{"formula": "O48 Pb15 Ti1 Zr16", "sg": "P1", "xc": "r2SCAN meta-GGA", "volume per atom [Å3/atom]": 14.5}
{"formula": "La2Pt4In3", "sg": "Cmce", "xc": "r2SCAN meta-GGA", "volume per atom [Å3/atom]": 21.6}
{"formula": "Sc3HgS", "sg": "Pnma", "xc": "r2SCAN+rVV10", "volume per atom [Å3/atom]": 20.6}
{"formula": "orthorhombic CaNbO3", "xc": "r2SCAN meta-GGA", "volume per atom [Å3/atom]": 12.2}
{"formula": "O6 Se2 Te1", "sg": "P2_1/c", "xc": "r2SCAN+rVV10", "volume per atom [Å3/atom]": 15.9}
{"formula": "Cu1 Ni1 Sc4 Si6", "sg": "Fmm2", "xc": "r2SCAN meta-GGA", "volume per atom [Å3/atom]": 16.3}
{"formula": "Mg7 Sr2", "sg": "R-3m", "xc": "r2SCAN meta-GGA", "volume per atom [Å3/atom]": 29.1}
{"formula": "Sr3Cu2Sc2O5S2", "sg": "I4/mmm", "xc": "HSE06 hybrid DFT", "volume per atom [Å3/atom]": 15.4, "experiment": "volume = 15.42 Å³/atom (diffraction)"}
{"formula": "As1 Ge1 W1", "sg": "C2/m", "xc": "r2SCAN meta-GGA", "volume per atom [Å3/atom]": 16.9}
{"formula": "Cr1 In17 Mo3 O36", "sg": "P1", "xc": "r2SCAN meta-GGA", "volume per atom [Å3/atom]": 12.2}
{"formula": "K9Ta10O30", "sg": "P-1", "xc": "r2SCAN meta-GGA", "volume per atom [Å3/atom]": 12.9}
{"formula": "Sn1 Yb1", "sg": "P4/mmm", "xc": "r2SCAN+rVV10", "volume per atom [Å3/atom]": 25.9, "experiment": "volume = 27.06 Å³/atom (diffraction)"}
{"formula": "Ir1 Sb1 Se4", "sg": "C2/m", "xc": "r2SCAN+rVV10", "volume per atom [Å3/atom]": 23.9}
{"formula": "Rh2 Sn2 Zn3", "sg": "P6_3/mmc", "xc": "r2SCAN meta-GGA", "volume per atom [Å3/atom]": 16.9}
{"formula": "F6 Hf1 K2", "sg": "C2/c", "xc": "r2SCAN+rVV10", "volume per atom [Å3/atom]": 13.9}
{"formula": "ZrCuGeAs", "sg": "P4/nmm", "xc": "r2SCAN meta-GGA", "volume per atom [Å3/atom]": 16.6}